Computed values

- Li1 Ru2 Sc4 (R-3m): PET-OMat-S (machine-learned potential) (remark: without LO-TO splitting) highest-frequency Γ mode without LO–TO splitting 392 cm^-1
- Mo3 Se3 Te5 V1 (P3m1), at p = 3 GPa: r2SCAN+rVV10 magnetic moment 0.08 Bohr magnetons per atom
- Cu1 Zn1 (Pmmn): HSE06 hybrid DFT (remark: doubtful: it relaxed to a cell whose proportions differ from the given one's by over 8%) ΔHf -0.08 eV/atom [experiment: Cu1 Zn1 (Pm-3m): formation enthalpy = -23.9 kJ/mol]
- LaCuO3 (R-3c), -1% uniaxial strain along [0001]: HSE06 hybrid DFT density of states within about 0.2 eV of the Fermi energy 0.160 states/eV per atom